Simulation summary

According to optPBE-vdW, SnZrS3Se [Cm] has a V/N of 25 A^3/atom.
At the HSEsol level, TiPt2Ga [P63/mmc] shows a calculated band gap of 0.0 eV.
According to HSE06, Be2CdSe2Te4Zn3 [C2] (+2% [100] uniaxial strain) has a length of lattice vector a of 5.984 Å, a cell length b of 17.75 Å, a c-axis length of 5.829 Å, a calculated density of 5.337 g cm⁻³, an average distance from each atom to its closest neighbor of 2.507 Å and a minimum distance from Be to its nearest neighbors of 2.360 Å.
According to SevenNet-l3i5 (machine-learned potential), Au2CsK3Sb2 [Pm] (remark: doubtful: it relaxed to a cell whose proportions differ from the given one's by over 8%) has an E_f of -0.5 eV/atom.
According to GFN1-xTB (tight binding), CSi [Pnnm] has a V/N of 12 A^3/atom. In experiments on CSi (R3m), the volume is 10.33 Å³/atom (diffraction).
According to r²SCAN, HfTi3Pd2 [P4mm] has a calculated band gap of 0.0 eV.
According to DD-RSH-CAM, CdTa2O6 [Imm2] (on the lattice of ZnTa2O6) has a calculated direct band gap of 5.539 eV.
At the WC level, Si2Sr [R-3m] shows a D(E) averaged from about 0.2 eV below to about 0.2 eV above E_F of 0.187 states/eV per atom.
At the sX-LDA level, r-BN [R3m] (+2% [11-20] uniaxial strain) shows a calculated direct band gap of 5.797 eV. When BN (hexagonal (layered), P63/mmc) is measured, the smallest direct gap is 6.42 eV (film, 300 K, photocurrent excitation spectroscopy).
At the PET-OMAD-S (machine-learned potential) level, Ag2BGaSSe3 [P1] shows a polycrystalline shear modulus in the Voigt-Reuss-Hill approximation of 21.51 GPa, a Young's modulus (Voigt–Reuss–Hill average) of 57.87 GPa, a maximum zone-centre phonon frequency ω_max of the modelled cell of 599.2 cm⁻¹, a ΔE_mix vs. I-4 Ag2GaBS4 and I-4 Ag2GaBSe4 of 0.646 meV per atom, a Voigt-Reuss-Hill Poisson ratio ν_VRH of 0.345 and an aggregate compressional wave velocity V_P of 3.984 km/s.
At the PBEsol level, Pd5Ru [P-62m] (+3% [11-20] uniaxial strain) shows a V/N of 15 A^3/atom.
At the MS-PBEl level, Cu2Sb [P4/nmm] shows an E_f of 0.0 eV/atom. As measured, it has a formation enthalpy of -12 kJ/mol (thermochemical compilation).
According to LDA, K3S3Sb [R3m] has a calculated band gap of 2.4 eV.
At the r²SCAN level, InBiO4 [Cmmm] shows an E_f of -1.3 eV/atom.
At the PBEsol level, Ca6Se8Zr [Fm-3m] (under biaxial strain of +2.4% in the (111) plane, other dimensions fixed) shows a calculated band gap of 1.6 eV.
According to evGW0@r²SCAN, tetragonal MoO4Sr has a calculated band gap of 6.4 eV.
At the r²SCAN level, Cs5Rb3Te4 [Pm] shows a calculated density of 3.890 g cm⁻³, an average distance from each atom to its closest neighbor of 3.732 Å, a length of lattice vector a of 9.326 Å, a cell length b of 5.784 Å, a c-axis length of 11.33 Å and an interaxial angle β in the conventional cell of 90.03 °.
According to PBEsol, rutile O2V [P42/mnm] (2.5 GPa) (remark: without LO-TO splitting) has a top zone-centre optical mode of 710 cm⁻¹. In the lab, O2V (low-temperature phase, P21/c) at ambient pressure shows a highest zone-centre phonon of 710 cm⁻¹ (infrared-active, E perpendicular to a_m, infrared spectroscopy).
According to r²SCAN+D4, Mg2PN3 [Cmc21] (+2% biaxial strain in the (100) plane) has a V/N of 11 A^3/atom. Experiment gives unstrained Mg2PN3 (Cmc21) a volume of 10.87 Å³/atom (diffraction).
According to MACE-MPA-0 (machine-learned potential), HfPd5 [Cmmm] (with the lattice vectors of TiPd5) (remark: without LO-TO splitting) has a top zone-centre optical mode of 212 cm⁻¹.
According to PBEsol, B4ScTi [P6/mmm] (superlattice period 2 + 2) has a bulk resistivity at room temperature of 10 μΩ·cm.
According to HSE06, Cd3Hg2MgS6 [P3m1] (-0.8% [11-20] uniaxial strain) has a minimum optical phonon frequency ω_min at the Γ point (imaginary modes negative) of 23.51 cm⁻¹.
At the LDA level, AlInS2 [R-3m] (remark: doubtful: it includes the strain energy of another functional's geometry) shows an E_f of -0.8 eV/atom.
According to SCAN+rVV10, ClK2O6Sc [Fm-3m] has an E_f of -1.3 eV/atom.
According to PBEsol+D4, ORb6Te2 [P-3m1] has a polycrystalline shear modulus in the Voigt-Reuss-Hill approximation of 10.14 GPa, a Young's modulus (Voigt–Reuss–Hill average) of 25.34 GPa, an elastic stiffness c11 of 31.91 GPa, an elastic stiffness c12 of 8.11 GPa and an elastic stiffness c13 of 10.83 GPa.
At the LDA level, In2PbGeI4Br2 [Cm] shows a V/N of 35 A^3/atom.
According to r²SCAN, Nb3Ta2V [R-3m] has a D(E) averaged from about 0.4 eV below to about 0.4 eV above E_F of 0.979 states/eV per atom, a maximum zone-centre phonon frequency ω_max of the modelled cell of 360.7 cm⁻¹ and a ΔE_mix vs. Fd-3m TaV2 and Fd-3m TaNb2 of 20.69 meV per atom.
According to SevenNet-0 (machine-learned potential), Ba2SrAu3O6 [C2/m] has an E_f of -1.5 eV/atom.
At the r²SCAN level, I5In4K [I4/m] shows a calculated density of 4.376 g cm⁻³, an average distance from each atom to its closest neighbor of 3.484 Å, a length of lattice vector a of 11.08 Å, a c-axis length of 7.005 Å and an average nearest-neighbor distance at the 6-coordinate K site of 3.511 Å.
According to r²SCAN+D3(BJ), double perovskite GeLa2MgO6 has a static ε_r of 25.
According to MACE-MPA-0 (machine-learned potential), RhGa2In [I-4m2] (remark: without LO-TO splitting) has a top zone-centre optical mode of 166 cm⁻¹.
According to PBEsol, H6LiMgRh [F-43m] has a static ε_r of 14.